First-principles data

La2Se3 (P-3m1) was studied in r²SCAN+D3(BJ), where its static permittivity equals 19.
tetragonal NaLi₂BrI₂ (I4/mmm) was studied in PBEsol, where its static permittivity equals 16.
tetragonal CoPdCu₂N (P4/mmm) was studied in PBEsol, where its lowest optical phonon at the zone centre (negative if imaginary) equals 119.2 cm⁻¹.
tetragonal Cu₈PdPt (P4/m) was studied in r2SCAN (remark: without LO-TO splitting), where its top optical phonon equals 237 cm-1.
Ti4AuC2Sb (P-6m2) was studied in PET-OMat-S (machine-learned potential), where its shear modulus (Hill average) equals 63.82 GPa, its Young's modulus (Hill average) equals 166.2 GPa, its elastic constant C11 equals 228.3 GPa, its elastic constant C12 equals 94.86 GPa, its elastic constant C13 equals 95.61 GPa and its elastic constant C33 equals 233.5 GPa.
Within DD-PBE0, orthorhombic Au₂CdHfSe₂Te₂ (Fmm2) (fixed Ag₂CdHfSe₂Te₂ cell) is found to have a theoretical band gap of 0.8 eV.
trigonal Cs₃F₂I (P3̄m1) was studied in LDA, where its theoretical smallest direct gap equals 2.872 eV.
Within Stillinger-Weber (force field), CdZnSSe (P3m1) (-0.8% biaxial strain in the (0001) plane) is found to have an energy relative to the unstrained cell of 1.301 meV/atom and a mean in-plane stress, positive in tension of -1.094 GPa.
Within HSE06, tetragonal CaTl₂SnSe₄ (I4̄2m) is found to have a density of 6.132 g/cm³, a mean distance to the nearest neighbour of 2.797 Å, a lattice constant a of 8.112 Å, a lattice constant c of 7.270 Å and a mean distance from the Sn site to its 4 nearest neighbours of 2.547 Å.
Within HSE06, Rh5Cd (P4/mmm) (-1.2% uniaxial strain along [110]) is found to have a volume of 14 Å³/atom.
Within WC, rhombohedral KNbO3 (R3m) is found to have a volume of 13 Å³/atom. In experiments on KNbO3 (P4mm), the volume is 12.98 Å³/atom (diffraction).
Ruddlesden-Popper K₃Zn₂F₇ (+0.8% (100) biaxial strain) was studied in r2SCAN, where its static permittivity equals 8.